Computed values

LuZr₂Ga₃ in No. 63 / r²SCAN / calculated band gap E_g 0.00 eV
Nd₂MgMo₂O₁₀ in No. 14 / r2SCAN+rVV10 (remark: 4f moments left out) / net magnetic moment μ 0.00 μB/atom
Th₂Au₂Sn in No. 65 / r²SCAN / calculated band gap E_g 0.00 eV
CsRbPbSn in No. 15 / r²SCAN / theoretical density 4.73 g/cm3 / energy of cohesion 2.25 eV/atom
brucite-type Fe(OH)₂ / r2SCAN+rVV10 / maximum local moment m_max 3.49 Bohr magnetons / magnetization 0.00 T / magnetic energy difference ΔE = E_other − E_FM (lowest-energy other order) -1 meV per magnetic atom; vs experiment: ordered moment 3.5 μB (for Fe, 10 K, neutron powder diffraction)
half-Heusler TiPdSn / r²SCAN / partial charge on palladium from Bader analysis -1.46 e
Bi₂TeO₆ in No. 14 / r²SCAN / mean atomic volume 13.3 Å³/atom
Pb₃WO₆ in No. 4 / GGA-PBE / ΔH_f -1.55 eV/atom